{"compound": "HfGeO4", "space_group": "I41/a", "method": "HSE", "lattice constant a [Å]": 4.852, "lattice constant c [Å]": 10.508, "measured": "a = 4.85, c = 10.5 Å (scheelite)"}
{"compound": "perovskite KZnF3", "space_group": "Pm-3m", "method": "BEEF-vdW", "volume [Å³/atom]": 14, "measured": "volume = 13.29 Å³/atom (diffraction)"}
{"compound": "K4 Nb2 S11", "space_group": "Pca2_1", "method": "r²SCAN", "formation energy [eV/atom]": -1.1}
{"compound": "Cs", "space_group": "Im-3m", "method": "rev-vdW-DF2", "volume [Å³/atom]": 107, "measured": "volume = 110.45 Å³/atom (5 K, diffraction)"}
{"compound": "bismuthinite (Bi2S3)", "space_group": "Pnma", "method": "r²SCAN", "calculated least direct gap [eV]": 1.71, "measured": "Bi2S3 (Pnma): smallest direct gap = 1.7 eV (electrodeposited film)"}
{"compound": "Eu1 O4 V1", "space_group": "I4_1/amd", "method": "r²SCAN", "net magnetic moment [μB/atom]": 1.0}
{"compound": "alpha-SnSe", "method": "r²SCAN", "bulk modulus [GPa]": 24, "measured": "bulk modulus = 31 GPa (isothermal)"}
{"compound": "Cr3Ir", "space_group": "Pm-3n", "method": "vdW-DF3-opt2", "formation energy [eV/atom]": -0.1}
{"compound": "MnV2O4", "space_group": "Fd-3m", "method": "rVV10", "formation energy [eV/atom]": -2.2}
{"compound": "M'-YTaO4", "method": "vdW-DF-cx", "formation energy [eV/atom]": -3.4, "measured": "formation enthalpy = -2067 kJ/mol (M' monoclinic, powder, 298 K, oxide melt solution calorimetry with literature oxide enthalpies)"}
{"compound": "B6 Ba2 H4 O13", "space_group": "P2_1", "system": "single point on the r2SCAN geometry", "method": "G0W0@r2SCAN", "calculated band gap [eV]": 8.7}
{"compound": "O6 Rb1 Sc1 Se2", "space_group": "P6_3mc", "method": "HSEsol", "formation energy [eV/atom]": -1.9}
{"compound": "Au1 I1 Te1", "space_group": "P2_1/c", "system": "structure from r2SCAN with the rVV10 vdW correction", "method": "HSE", "calculated least direct gap [eV]": 1.45, "measured": "optical gap = 0.9 eV (approximate value, spectral reflectance)"}
{"compound": "FeSi-type ReSi", "method": "BLYP", "volume [Å³/atom]": 15, "measured": "volume = 13.61 Å³/atom (diffraction)"}
{"compound": "perovskite GdScO3", "method": "rVV10", "lattice constant a [Å]": 5.803, "lattice constant b [Å]": 8.007, "lattice constant c [Å]": 5.530, "measured": "a = 5.742, b = 7.926, c = 5.482 Å (diffraction, on the paper's own axes)"}
{"compound": "Br2 Fe1", "space_group": "P-3m1", "method": "PBE+D3", "remark": "D3 may have made this false", "spin moment of Fe [μB]": 3.46, "measured": "ordered moment = 4.2 μB (for Fe, 4.2 K)"}